First-principles data

wurtzite zinc sulphide | DFT-PBEsol | volume: 19.2 Å³ per atom; vs observed: volume = 19.81 Å³/atom (diffraction)
beta1-trinickel silicide, under 1.5 GPa | DFT-r2SCAN | calculated band gap: 0.00 eV; vs observed: Ni3Si (Pm-3m) at ambient pressure: band gap = 0 eV (metallic, no gap)
trigonal SrMg2Bi2 [P-3m1] | PBE0@PBE | calculated smallest direct gap: 1.741 eV
YAg [Pm-3m] | DFT (LDA) (remark: without LO-TO splitting) | highest zone-center phonon: 128 cm⁻¹
face-centered cubic ruthenium metal | DFT-PBEsol | volume: 13.4 Å³ per atom; vs observed: Ru (P63/mmc): volume = 13.55 Å³/atom (diffraction)
tetragonal Sc2InN3 [I4/mmm], +2.4% uniaxial deformation along [001] | DFT-PBEsol | volume: 11.8 Å³ per atom
α-quartz SiO2 [P3221] | DFT-PBEsol | volume: 12.9 Å³ per atom; vs observed: volume = 12.55 Å³/atom (diffraction)
orthorhombic SiPt [Pmma] | DFT (LDA) | density of states within about 0.2 eV of the Fermi level: 0.344 states/eV per atom
cubic LiIrIn2 [Fm-3m] | DFT (LDA) | elastic constant C44: 80.78 GPa | Poisson's ratio (Hill average): 0.346 | longitudinal speed of sound in a polycrystal: 4.165 km/s | transverse speed of sound in a polycrystal: 2.023 km/s | elastic Debye temperature: 267.9 K
fluorite-type LaH2 [Fm-3m], at 5 GPa | DFT-PBEsol | volume: 13.7 Å³ per atom; vs observed: LaH2 (Fm-3m) at ambient pressure: volume = 15.00 Å³/atom (diffraction)
tetragonal AlBN2 [P-4m2] | PBE+D3(BJ) | volume: 8.0 Å³ per atom
Ti2AlC MAX phase [P6_3/mmc], ε_biax = -1.5% in the (0001) plane | DFT (LDA) | density of states within about 0.2 eV of the Fermi level: 0.357 states/eV per atom